Calculations on WTa3SeTe7 (R3m) with rev-vdW-DF2 yield a volume of 25.8 Å3/atom.
With HSE12, we obtain for In2ZnSnSe4 (I-42m) a volume of 27.1 Å3/atom.
Calculations on GaInO3 (Cmc2_1) with SevenNet-l3i5+D3(BJ) (machine-learned potential) yield a volume of 12.8 Å3/atom. As measured, GaInO3 (P63/mmc) has a volume of 11.42 Å³/atom (diffraction).
With r²SCAN, we obtain for PtLaSbO6 (P312) (under biaxial strain of -1.6% in the (10-10) plane) a volume of 13.7 Å3/atom.
Calculations on HgZn2Co3Zr3 (Ama2) (ordered Pm structure with 67% unlike-atom pairs) with r²SCAN yield a volume of 16.2 Å3/atom.
With r²SCAN+D3(BJ), we obtain for Ge2H4O2SSe (Pc) (at 4 GPa) a volume of 12.5 Å3/atom.
Calculations on Ga4Pd (Ccce) with MACE-MPA-0 (machine-learned potential) yield a volume of 18.3 Å3/atom.
Calculations on NiIn2Co5 (R3m) (under biaxial strain of -2% in the (10-10) plane) with GGA-PBEsol yield a volume of 12.9 Å3/atom.